Simulation summary

Within r2SCAN+rVV10, 1T-Ta2CS2 (P-3m1) is found to have a cell volume per atom of 16.0 Å³/atom.
KBiOF2 (P4/nmm) was studied in r2SCAN, where its cell volume per atom equals 16.3 Å³/atom.
Within r2SCAN, LiIrSb (P4/nmm) is found to have a cell volume per atom of 18.4 Å³/atom.
Within r2SCAN+rVV10, Rb2Bi2Cl5F3 (Amm2) is found to have a cell volume per atom of 23.8 Å³/atom.
Within r2SCAN+rVV10, NbOBr2 (C2) is found to have a cell volume per atom of 22.8 Å³/atom.
Within PBE, Ba2Ga3SnH3 (P3m1) is found to have a cell volume per atom of 20.8 Å³/atom.
Within r2SCAN+rVV10, Be2AlAsSe2 (Imm2) is found to have a cell volume per atom of 19.0 Å³/atom.
Y2O2(O2) (C2/m) was studied in r2SCAN+rVV10, where its cell volume per atom equals 13.6 Å³/atom. In the lab, Y2O2(O2) (P21/c) shows a volume of 17.16 Å³/atom (diffraction).
NaLi3Zr2N4 (P-3m1) was studied in r2SCAN, where its cell volume per atom equals 11.3 Å³/atom.
Within HSE06, RbZnSb (P6_3/mmc) is found to have a cell volume per atom of 34.1 Å³/atom.
Within r2SCAN, defect chalcopyrite HgGa2Se4 (I-4) is found to have a cell volume per atom of 26.1 Å³/atom.
Within PBE, TiTaOs2 (Fm-3m) is found to have a cell volume per atom of 15.5 Å³/atom.
Within r2SCAN+rVV10, Cs2LiInBi2 (Ibam) is found to have a cell volume per atom of 38.1 Å³/atom.
CaScSi (I4/mmm) was studied in r2SCAN, where its cell volume per atom equals 24.4 Å³/atom.
olivine-type Li2ZnI4 was studied in r2SCAN+rVV10, where its cell volume per atom equals 31.0 Å³/atom. Experiment gives it a volume of 31.79 Å³/atom (diffraction).
Within r2SCAN, V2AlC MAX phase is found to have a cell volume per atom of 11.8 Å³/atom.